DFT results

## Mg8ZnN6 (space group P6_3/mcm, no. 193)
hybrid DFT (HSE06) results
high-frequency dielectric constant: 4.91
RI: 2.22
birefringence: 0.104
below-gap reflectance: 0.143
electronic polarizability volume: 25.1 Å³ per formula unit

## BaVSbO6 (space group P-31c, no. 163)
hybrid DFT (HSE06) results
high-frequency dielectric constant: 4.01
RI: 2.00
birefringence: 0.304
below-gap reflectance: 0.111
electronic polarizability volume: 16.0 Å³ per formula unit

## NiSi3P4 (space group I-42m, no. 121)
DFT (r2SCAN) results
high-frequency dielectric constant: 16.0
ionic permittivity: 2.72
RI: 4.00
birefringence: 0.121
below-gap reflectance: 0.360
electronic polarizability volume: 27.6 Å³ per formula unit

## Ag2MgSiSe3S (space group Cm, no. 8)
DFT (r2SCAN) results
high-frequency dielectric constant: 5.98
ionic permittivity: 2.48
RI: 2.45
birefringence: 0.157
below-gap reflectance: 0.176
electronic polarizability volume: 28.9 Å³ per formula unit

## Th3Bi4 (space group I-43d)
r2SCAN and r2SCAN+rVV10 results
high-frequency dielectric constant: 29.1
ionic permittivity: 9.47
RI: 5.40
birefringence: 0.000
below-gap reflectance: 0.472
electronic polarizability volume: 47.9 Å³ per formula unit

## Cu(OH)F (space group P21/c)
r2SCAN+rVV10 and HSE06 results
high-frequency dielectric constant: 2.75
ionic permittivity: 3.26
RI: 1.66
birefringence: 0.101
below-gap reflectance: 0.061
electronic polarizability volume: 3.39 Å³ per formula unit

## matlockite (PbClF) (space group P4/nmm)
hybrid DFT (HSE06) results
high-frequency dielectric constant: 4.14
RI: 2.03
birefringence: 0.127
below-gap reflectance: 0.116
electronic polarizability volume: 7.48 Å³ per formula unit
experimental value: refractive index 2.1 (matlockite, at 589 nm)

## CaSb2F12 (space group C2, no. 5)
r2SCAN and r2SCAN+rVV10 results
high-frequency dielectric constant: 2.08
ionic permittivity: 2.40
RI: 1.44
birefringence: 0.004
below-gap reflectance: 0.033
electronic polarizability volume: 13.3 Å³ per formula unit

## CuMg3O4 (space group Cmmm)
r2SCAN and HSE06 results
high-frequency dielectric constant: 3.51
ionic permittivity: 8.28
RI: 1.87
birefringence: 0.043
below-gap reflectance: 0.092
electronic polarizability volume: 8.15 Å³ per formula unit

## Ba3Sc2O5F2 (space group I4/mmm, no. 139)
hybrid DFT (HSE06) results
high-frequency dielectric constant: 3.43
RI: 1.85
birefringence: 0.076
below-gap reflectance: 0.089
electronic polarizability volume: 20.4 Å³ per formula unit

## rubidium hexafluorocobaltate(III) (space group C2/m, no. 12)
hybrid DFT (HSE06) results
high-frequency dielectric constant: 2.14
RI: 1.46
birefringence: 0.008
below-gap reflectance: 0.035
electronic polarizability volume: 12.0 Å³ per formula unit

## LiGa(NH2)4 (space group P21)
r2SCAN and r2SCAN+rVV10 results
high-frequency dielectric constant: 2.68
ionic permittivity: 1.70
RI: 1.64
birefringence: 0.033
below-gap reflectance: 0.058
electronic polarizability volume: 10.1 Å³ per formula unit

## Ca2ZrSnO6 (space group R3)
hybrid DFT (HSE06) results
high-frequency dielectric constant: 3.76
RI: 1.94
birefringence: 0.026
below-gap reflectance: 0.102
electronic polarizability volume: 14.8 Å³ per formula unit

## Cu4Mo5O17 (space group P-1, no. 2)
hybrid DFT (HSE06) results
high-frequency dielectric constant: 6.63
RI: 2.57
birefringence: 0.252
below-gap reflectance: 0.194
electronic polarizability volume: 48.6 Å³ per formula unit

## MgCrO4·5H2O (space group P-1, no. 2)
hybrid DFT (HSE06) results
high-frequency dielectric constant: 2.50
RI: 1.58
birefringence: 0.037
below-gap reflectance: 0.051
electronic polarizability volume: 14.7 Å³ per formula unit

## orthorhombic MgB12C2
DFT (r2SCAN) results
high-frequency dielectric constant: 7.39
ionic permittivity: 4.27
RI: 2.72
birefringence: 0.120
below-gap reflectance: 0.214
electronic polarizability volume: 17.7 Å³ per formula unit

## Co3(AsO4)2 (space group P21/c)
hybrid DFT (HSE06) results
high-frequency dielectric constant: 3.49
RI: 1.87
birefringence: 0.027
below-gap reflectance: 0.092
electronic polarizability volume: 16.7 Å³ per formula unit

## TlI-type tin monosulfide
r2SCAN and r2SCAN+rVV10 results
remark: has imaginary modes
high-frequency dielectric constant: 16.6
RI: 4.07
birefringence: 1.029
below-gap reflectance: 0.367
electronic polarizability volume: 9.55 Å³ per formula unit
highest polar longitudinal optical phonon frequency: 295 cm⁻¹
experimental value: SnS (Pnma): electronic permittivity 19 (single crystal, along b, 300 K, oscillator fit to polarised far-infrared reflectivity); SnS (orthorhombic): refractive index 3.6 (single crystal, infrared, extrapolated to zero wavelength, excluding lattice and free-carrier parts, infrared reflection)

## Ba3Cr2MoO9 (space group P6_3/mmc, no. 194)
r2SCAN+U and HSE06 results
high-frequency dielectric constant: 5.26
ionic permittivity: 14.1
RI: 2.29
birefringence: 0.073
below-gap reflectance: 0.154
electronic polarizability volume: 27.6 Å³ per formula unit

## CaTaSbO6 (space group P-31c, no. 163)
DFT (r2SCAN) results
high-frequency dielectric constant: 3.72
ionic permittivity: 9.78
RI: 1.93
birefringence: 0.283
below-gap reflectance: 0.101
electronic polarizability volume: 13.7 Å³ per formula unit

## Ag2HfS3 (space group Cmce, no. 64)
DFT (r2SCAN) results
high-frequency dielectric constant: 8.99
ionic permittivity: 12.0
RI: 3.00
birefringence: 0.220
below-gap reflectance: 0.250
electronic polarizability volume: 21.2 Å³ per formula unit

## C16H6O10V2 (space group I4_122, no. 98)
hybrid DFT (HSE06) results
high-frequency dielectric constant: 2.47
RI: 1.57
birefringence: 0.361
below-gap reflectance: 0.049
electronic polarizability volume: 52.4 Å³ per formula unit

## YCuW2O8 (space group P2/c, no. 13)
DFT (r2SCAN) results
high-frequency dielectric constant: 6.10
ionic permittivity: 14.4
RI: 2.47
birefringence: 0.414
below-gap reflectance: 0.179
electronic polarizability volume: 22.0 Å³ per formula unit

## elpasolite Cs2NaUCl6
hybrid DFT (HSE06) results
high-frequency dielectric constant: 2.65
RI: 1.63
birefringence: 0.000
below-gap reflectance: 0.057
electronic polarizability volume: 27.9 Å³ per formula unit